When the hafnium zirconium titanium sulfide Hf₂ZrTiS₈ in I4̄2m is calculated with DFT (PBE), the volume is 20 Å³/atom.
We ran DFT (PBE) on the magnesium mercury zinc telluride Mg₂HgZnTe₄ in Cm and found that its hole mass (harmonic mean over directions) is 0.277 m_e.
When beta-gallium(II) selenide (ε_biax = +1.6% in the (0001) plane) is calculated with HSE06@PBE, the theoretical smallest direct gap is 1.194 eV. In experiments on unstrained GaSe (P63/mmc), the smallest direct gap is 1.97 eV (powder, diffuse reflectance).
We ran DFT (PBEsol) on YAlO3 in R-3c (+1% biaxial strain in the (0001) plane) and found that its energy relative to the unstrained cell is 2.868 meV/atom and its mean in-plane stress, positive in tension is 4.832 GPa.
When CdGe₂SnTe₅ in P3m1 is calculated with rev-vdW-DF2, the volume is 29 Å³/atom.
We ran DFT (PBE) on AlB2-type tantalum diboride and found that its density of states within about 0.2 eV of the Fermi level is 0.340 states/eV per atom and its mean Fermi velocity is 8.582 10⁵ m/s.
We ran DFT (r2SCAN) on ZrTi2N3 in Immm (+1% biaxial strain in the (001) plane) and found that its volume is 11 Å³/atom.
We ran PBE0 on the scandium gold iron oxide ScAu₂FeO₄ in C2/m (ε_biax = -0.5% in the (001) plane) and found that its net magnetic moment is 0.0 μB/atom.